DFT results

Within HSE06, MnRuPdAl (F-43m) (on the lattice of MnRuNiAl) is found to have a calculated band gap of 0.00 eV. Within TASK, InAl₂PAs₂ (P3m1, trigonal) (-1% uniaxial strain along [0001]) is found to have a calculated band gap of 1.88 eV. YGaAl₂N₄ (Pmm2, orthorhombic) was studied in PBEsol, where its calculated band gap equals 1.84 eV. CsErS₂ (R3̄m, rhombohedral) (+1.2% biaxial strain in the (0001) plane) was studied in HSE06, where its calculated band gap equals 3.18 eV. Within M05, InAl₂P₃ (Imm2, orthorhombic) (+2.4% biaxial strain in the (001) plane, other dimensions held) is found to have a calculated band gap of 3.21 eV. Within GW (G0W0@r2SCAN), Ni2Cl5F3 (Cm) (remark: not the ground state) is found to have a calculated band gap of 1.73 eV. Within vdW-DF3-opt2, Ru2PtNi (Cmmm) (+2.4% biaxial strain in the (100) plane) is found to have a calculated band gap of 0.00 eV. ZnAlB4 (P6/mmm) (on the lattice of MgAlB4) was studied in TM, where its calculated band gap equals 0.00 eV. Within GLLB-SC, SiGe (Pmma, orthorhombic) (at 1 GPa) is found to have a calculated band gap of 0.62 eV. When Si0.5Ge0.5 (alloy, amorphous) is measured, the optical gap is 1.43 eV (film, hydrogenated a-Si,Ge:H, about 50 at.% Ge, magnetron sputtered, Tauc plot). Within r2SCAN+rVV10, Na₂PbCdCl₆ (R3, rhombohedral) (+0.5% uniaxial strain along [1-100]) is found to have a calculated band gap of 3.95 eV. Within rev-vdW-DF2, Sr₂FeCuO₆ (R3̄, rhombohedral) is found to have a calculated band gap of 0.00 eV. Within HSE12s+SOC, WMoS₄ (Amm2, orthorhombic) is found to have a calculated band gap of 1.38 eV. When WMoS4 (alloy, P63/mmc) is measured, the band gap is 1.4 eV (photoluminescence at ambient conditions).